Formula  Space group  System  Functional  Remark  Result  measured
wurtzite MgTe  -  uniaxial [11̄00] strain of +3%  PBEsol  -  electron effective mass 0.17 m_e  -
AlPS₄  I222, No. 23  +0.8% isotropic strain within the (001) plane  r2SCAN+D3(BJ)  without LO-TO splitting  ω_max(Γ) 588 1/cm  -
YLuTa₂O₈  P2, No. 3  -  PBE  doubtful: it includes the strain energy of another functional's geometry  ΔEf -3.26 eV atom⁻¹  -
K₂SeBr₆  Fm3̄m, No. 225  at p = 3 GPa  r2SCAN  -  volume 28.2 Å³/atom  K2SeBr6 (Fm-3m) at ambient pressure: volume 30.91 Å³/atom (diffraction)